Simulation summary

1. ordered NaInTe$_{0.5}$Se$_{1.5}$ in C2: GGA-PBEsol computed smallest direct gap 1.351 eV
2. alpha-V$_2$O$_5$ in Pmmn, [010], [100] shear strain component = +0.75%: HSE computed smallest direct gap 3.741 eV; vs measured: unstrained V2O5 (Pmmn): smallest direct gap = 2.3 eV (powder, diffuse reflectance)
3. CuScS$_2$ in I$\bar{4}$2d, same cell size and shape as CuInS$_2$: GGA-PBEsol computed smallest direct gap 1.287 eV; vs measured: unstrained CuScS2 (P3m1): smallest direct gap = 2.3 eV (optical absorption)
4. ordered In$_{0.25}$Al$_{0.75}$P$_{0.75}$As$_{0.25}$ in Pmm2: r²SCAN computed smallest direct gap 1.869 eV
5. BaSrAsI in R3m, on the lattice of BaSrSbI: r²SCAN computed smallest direct gap 1.888 eV
6. InGaB3As5 in Cm: HSE computed smallest direct gap 0.913 eV
7. NiAs-type MgSe, +3% (0001) biaxial strain: HSE12 computed smallest direct gap 3.144 eV; vs measured: unstrained MgSe (zincblende, F-43m): band gap = 4.0 eV
8. ordered Mg$_{0.75}$Zn$_{0.25}$O in P$\bar{6}$m2, +1.5% (0001) biaxial strain: HSE computed smallest direct gap 4.382 eV
9. KCs$_4$CuO$_2$Se in P4/mmm: HSE computed smallest direct gap 2.094 eV
10. zinc-blende ZnSe in F$\bar{4}$3m, [110] axis strained uniaxially by +1.5%: DD-RSH-CAM computed smallest direct gap 2.909 eV; vs measured: unstrained ZnSe (F-43m): band gap = 2.82 eV
11. LiAgPb$_2$Br$_6$ in R3, same cell size and shape as LiAgPb$_2$Cl$_6$: HSE computed smallest direct gap 4.029 eV
12. ordered In$_{0.5}$Ga$_{0.5}$P$_{0.5}$As$_{0.5}$ in P3m1: r2SCAN-L computed smallest direct gap 0.279 eV
13. LiBa$_2$AgP$_2$ in P$\bar{6}$m2: GGA-PBEsol computed smallest direct gap 0.741 eV
14. MgZn$_2$Se$_3$ in I$\bar{4}$m2, -2% (001) biaxial strain: LDA (VWN) computed smallest direct gap 1.423 eV
15. Ba$_3$As$_2$ in P$\bar{3}$m1: HSE computed smallest direct gap 1.100 eV
16. Ca$_2$Sc$_2$O$_5$ in P4/mmm: HSE computed smallest direct gap 3.833 eV
17. CsYS$_2$ in R$\bar{3}$m, same cell size and shape as CsLaS$_2$: HSE computed smallest direct gap 3.714 eV
18. anosovite-type Ta$_3$N$_5$: HSE computed smallest direct gap 2.485 eV
19. ordered Mg$_{0.25}$Zn$_{0.75}$S in Amm2: DD-r2SCANH computed smallest direct gap 4.208 eV; vs measured: Mg0.25Zn0.75S (alloy, P63mc): band gap = 3.95 eV (film, 300 K, optical transmission)
20. SrN$_6$ in Fddd, 7.5 GPa: MN12-SX computed smallest direct gap 5.063 eV
21. ordered PbS$_{0.25}$Se$_{0.5}$Te$_{0.25}$ in P4mm: LDA computed smallest direct gap 0.464 eV
22. PbHg2Zn2Se5 in I-4m2: r2SCAN+rVV10 computed smallest direct gap 0.915 eV
23. KMgCuSe2 in P2/c: HSE computed smallest direct gap 3.457 eV
24. BaO3 in Aea2, at 10 GPa: r2SCAN+D3(BJ) computed smallest direct gap 3.509 eV
25. ordered Ga$_{0.25}$Al$_{0.75}$As$_{0.75}$Sb$_{0.25}$ in P3m1, +1.2% (0001) biaxial strain: GGA-PBEsol (remark: doubtful: the gap is so narrow that the bands may be crossed or inverted) computed smallest direct gap 0.068 eV
26. K$_3$AlP$_2$ in Ibam, +0.8% (001) biaxial strain: DSH computed smallest direct gap 1.985 eV
27. rhombohedral BiSc₂NaO₆ in #146, under 16 GPa: optPBE-vdW computed smallest direct gap 1.923 eV
28. AgAlS$_2$ in R$\bar{3}$m: B1WC computed smallest direct gap 3.296 eV; vs measured: AgAlS2 (I-42d): band gap = 3.13 eV (single crystal, room-temperature gap)
29. ordered FrTlI$_{1.5}$Br$_{0.5}$ in Pm, [001] axis strained uniaxially by -1%: HSE computed smallest direct gap 3.783 eV
30. CaAl2Si2-type BaMg$_2$As$_2$: r2SCAN0 computed smallest direct gap 3.142 eV
31. MgZn3Se4 in R3m, on the lattice of CdZn3Se4: CAM-B3LYP computed smallest direct gap 4.891 eV
32. Cs$_3$SO$_4$F in P$\bar{4}$3m: HSE computed smallest direct gap 6.115 eV